WC run on LaNbO4 (space group I41/a), (001) surface, 8.6 Å film finished: VBM depth below vacuum = 6.70 eV
PBEsol run on (0 1 0)-oriented Mg3Cu5 surface (space group Amm2), 6.0 Å thick (remark: doubtful: the k-mesh, or the interpolation on it, may be too coarse) finished: density of states N(E) averaged over approximately EF ± 0.2 eV = 0.437 states/eV per atom
LDA run on (10-10)-oriented CoNiSi4 surface (space group R-3m), 6.5 Å thick finished: work function φ = 4.98 eV
PBEsol run on WMoO6 (space group P4cc), Nb substituting for Mo, 1 in 4 finished: a = 5.327 Å, cell length c = 7.939 Å, mean dopant-site bond length (CN = 5) = 1.918 Å
LDA run on MoN (space group P63/mmc), N-site S (S_N), 1/16 substitution finished: density of states N(E) averaged over approximately EF ± 0.4 eV = 0.439 states/eV per atom
LDA run on LiGaS2 (space group Pna21), neutral Li-on-S antisite (Li_S) (site 1 of 2), 32-atom host supercell finished: net magnetic moment of the simulation cell (spin only) = 1 μB, maximum atom-resolved spin moment = 0.228 μB
LDA run on 1T-TaS2 (space group P-3m1), two-dimensional crystal, 2-layer finished: work function φ = 5.36 eV; vs observed: TaS2 (P-3m1): work function 5.2 eV
PBEsol run on (1 1 0)-oriented ordered Sn0.5Si0.5O2 surface (space group C2221), 10.2 Å thick finished: calculated lowest direct bandgap = 2.714 eV
PBE+D3(BJ) run on MoSSe (space group P3m1), two-dimensional crystal, 1 monolayer finished: formation energy = -0.74 eV/atom
PBE run on (1 1 0)-oriented Nb3Al8 surface (space group C2/m), 3.5 Å thick finished: density of states N(E) averaged over approximately EF ± 0.2 eV = 0.574 states/eV per atom
PBEsol run on (0 1 0)-oriented TiPtSi surface (space group Pnma), 5.7 Å thick (remark: doubtful: it includes the strain energy of another functional's geometry) finished: surface formation energy = 2.64 J/m2
PBE run on SnSi2O6 (space group C2), neutral O-site vacancy (V_O) (site 3 of 3), 36-atom host supercell, chemical potentials taken from the elemental phases (remark: doubtful: it includes the strain energy of another functional's geometry) finished: formation energy E_f = 3.40 eV
r2SCAN run on Cs2Y2Hg2SeS5 (space group Amm2) finished: density ρ = 5.053 g/cm^3, avg. NN distance rNN = 2.743 Å, a = 10.85 Å, b-axis length = 4.156 Å, cell length c = 15.81 Å, average nearest-neighbor distance around Se (CN = 3) = 2.793 Å
PBE run on In3Ga3As5P (space group Cm) (remark: doubtful: it includes the strain energy of another functional's geometry) finished: formation energy = -0.26 eV/atom
PBE run on (1 0 0)-oriented NbAs2 surface (space group C2/m), 16.3 Å thick finished: work function φ = 4.62 eV
PBE run on ScAuGe (space group P4/nmm), (100) surface, 4.8 Å film finished: surface formation energy = 0.65 J/m2
r2SCAN+D3(BJ) run on β-Si3N4 (space group P63/m) finished: formation energy = -1.34 eV/atom; vs observed: formation enthalpy -828 kJ/mol, or -1.226 eV/atom (powder, 298.15 K, fluorine combustion calorimetry)
MACE-MPA-0 (machine-learned potential) run on CrTiZrN3 (space group Imm2) finished: lowest q = 0 optical phonon frequency ν_opt (minus sign if imaginary) = 119.6 cm^-1
PET-OMat-S (machine-learned potential) run on (0 1 0)-oriented TiNiAl4 surface (space group Amm2), 5.9 Å thick finished: surface formation energy = 1.48 J/m2
PBEsol run on In3P2As (space group I4/mmm) finished: cell volume per atom = 21.0 Å^3/atom
PET-MAD-S 1.6 (machine-learned potential) run on (11-20)-oriented Li2Mg4CoAu surface (space group R-3m), 6.8 Å thick finished: surface formation energy = 1.02 J/m2
HSE06+D3(BJ) run on Al2PAs (space group R3m), neutral Al vacancy (next to 1 As and 3 P), 28-atom cell (remark: doubtful) finished: net magnetic moment of the simulation cell (spin only) = 2.999 μB
MACE-MPA-0 (machine-learned potential) run on Pt3PdSi4 (space group Pmc21) finished: cell volume per atom = 15.1 Å^3/atom
SevenNet-0+D3(BJ) (machine-learned potential) run on (0 1 0)-oriented ordered Sc0.8In0.2N surface (space group Immm), 4.6 Å thick finished: surface formation energy = 1.44 J/m2
WC run on ordered Hf0.5Zr0.5Se2 (space group C2/m) (remark: doubtful: it includes the strain energy of another functional's geometry) finished: formation energy = -1.34 eV/atom
PBE run on BaGaGeH (space group Cm), Ba-site La (La_Ba), 11.1% La doping, +4.5% biaxial strain in the (11-20) plane finished: a = 7.917 Å, b-axis length = 4.294 Å, cell length c = 5.465 Å, mean dopant-site bond length (CN = 3) = 2.405 Å, volume change per atom = -0.450 %
PBEsol run on Sc4CdPb (space group P-6m2), (11-20) surface, 10.0 Å film finished: work function φ = 3.76 eV
HSE06@PBE run on ordered Hf0.5Zr0.5O2 (space group Pmmn) finished: calculated lowest direct bandgap = 6.286 eV
PBEsol run on Ga3AlP4 (space group Pmm2), neutral Ga vacancy (site 2 of 2), 32-atom cell (remark: doubtful: the moment doesn't fit the electron count, so bands are partly filled on this k-mesh) finished: net magnetic moment of the simulation cell (spin only) = 1.885 μB, maximum atom-resolved spin moment = 0.153 μB
PBE0@PBE run on monoclinic ZrO2 (space group P21/c) finished: calculated lowest direct bandgap = 6.375 eV; vs observed: smallest direct gap 5.3 eV (monoclinic, electron energy loss spectroscopy)
LDA run on HfSnS4 (space group Imma) (remark: doubtful: it includes the strain energy of another functional's geometry) finished: formation energy = -1.01 eV/atom
PBE run on TiVO4 (space group I-4m2) finished: density of states N(E) averaged over approximately EF ± 0.2 eV = 0.549 states/eV per atom, spin polarisation in the vicinity of the Fermi level = 95.44 %, maximum atom-resolved spin moment = 0.977 μB